Q: What does SCAN give for Ta2NbMoC2 (P3m1)?
A: The calculated bandgap energy is 0.0 eV.

Task: estimate the r²SCAN result for monoclinic NbWMo₂S₈ (Cm) (under 1.5 GPa) (remark: doubtful).
Answer: D(E) averaged from about 0.4 eV below to about 0.4 eV above E_F 0.227 states/eV per atom

Q: What does GGA-PBEsol give for monoclinic La₂ScAlO₆ (C2/m) (remark: doubtful: it includes the strain energy of another functional's geometry)?
A: The formation energy per atom is -3.7 eV/atom.

Q: What does GGA-PBEsol give for monoclinic PbSi₂Ge₃ (Cm)?
A: The calculated bandgap energy is 0.0 eV.

Q: What does PET-OMat-S (machine-learned potential) give for monoclinic Mg₂GeSiN₄ (Pc)?
A: The lowest q = 0 optical phonon frequency ν_opt (minus sign if imaginary) is 170.0 1/cm.

Q: What does DFT-LDA give for rock-salt ZrN (Fm-3m) (-1.5% biaxial strain in the (001) plane)?
A: The lowest q = 0 optical phonon frequency ν_opt (minus sign if imaginary) is 497.9 1/cm.

Task: estimate the GGA-PBEsol result for Cu2O (Pn-3m) (+3% uniaxial strain along [111]).
Answer: lattice parameter a 4.249 Å, D_calc 6.203 g/cm^3, average nearest-neighbor distance ⟨d_NN⟩ 1.840 Å, smallest first-neighbour distance of copper 1.840 Å, longest Cu–neighbour distance in the first coordination sphere 1.843 Å and mean strain normal to the load axis -1.519 %
Experiment gives unstrained Cu2O (Pn-3m) a = 4.27 Å. Experiment gives unstrained Cu2O (cubic, Pn-3m) a density of 6 g/cm³.

Task: estimate the GGA-PBEsol result for hexagonal LiBr (P6₃/mmc).
Answer: modulus of rigidity (Hill average) 17.46 GPa, polycrystalline Young's modulus (Hill) 43.71 GPa, relative energy (rocksalt phase = 0) 7.84 meV/atom, Poisson's ratio (Voigt–Reuss–Hill average) 0.252 and polycrystalline longitudinal sound velocity 3.797 km s⁻¹
Experiment gives LiBr (Fm-3m) a Poisson's ratio of 0.256 (298 K, isotropic value quoted from compiled elastic data). Experiment gives LiBr (NaCl structure, Fm-3m) a Young's modulus of 37.67 GPa (polycrystal, 298 K, Voigt-Reuss-Hill average of single-crystal constants, from single-crystal elastic constants). Experiment gives LiBr (rock salt, Fm-3m) a shear modulus of 14.7 GPa (300 K, Hill average of single-crystal elastic constants, ultrasonic pulse) and a longitudinal speed of sound of 3.613 km/s (300 K, Hill average of single-crystal elastic constants, ultrasonic pulse).